First-principles data

AgLaPdPtAl2 (space group P2/c), 2 + 2 superlattice by N12 => density of states N(E) averaged over approximately E$_F$ ± 0.4 eV 0.558 states/eV per atom
ordered ZrSi$_{0.5}$Ge$_{1.5}$ (space group Amm2) by r²SCAN => average volume per atom 17.7 A^3/atom
AlB2-type NbB$_2$ by RPA@r2SCAN => E$_f$ -0.74 eV/atom; vs observed: formation enthalpy = -247 kJ/mol, or -0.854 eV/atom (298 K, oxygen bomb calorimetry)
IrNi$_3$ (space group Imm2) by HSE06 (remark: doubtful: the cells may be in different spin or electronic states, so their differences needn't come from the stated change) => density of states N(E) averaged over approximately E$_F$ ± 0.4 eV 0.474 states/eV per atom, DOS spin polarization near E$_F$ -38.22 %, max. atomic spin moment m$_s$ 0.903 μ_B